## Fe-Co-Sn compound FeCoSn (space group No. 156)
SOGGA11 results
net magnetic moment: 1.00 μB per atom
expt.: FeCoSn (P63/mmc): saturation moment per atom = 0.98 μB (polycrystal, 5 K, SQUID magnetometry)

## BaFeSb2O6 (space group No. 146)
AK13 results
net magnetic moment: 0.40 μB per atom

## Ni5Cu (space group P-6m2)
LDA results
net magnetic moment: 0.43 μB per atom

## Sr2La2NiW2O12 (space group R-3m), at 20 GPa
BLYP results
net magnetic moment: 0.11 μB per atom
expt.: Sr2La2NiW2O12 (R-3) at ambient pressure: saturation moment per atom = 0.1016 μB (powder, 2 K, SQUID saturation magnetization)